First-principles data

| compound | symmetry | system | functional | computed electronic band gap [eV] | lab value |
|---|---|---|---|---|---|
| ordered Mg0.5Cd0.5Se | P-4m2 | - | HSE06 hybrid DFT | 2.37 | - |
| strontium pyroantimonate | Imma | -0.8% biaxial strain in the (001) plane | r2SCAN meta-GGA | 2.40 | unstrained Sr2Sb2O7 (Imma): band gap 3.86 eV (powder, UV-vis diffuse reflectance) |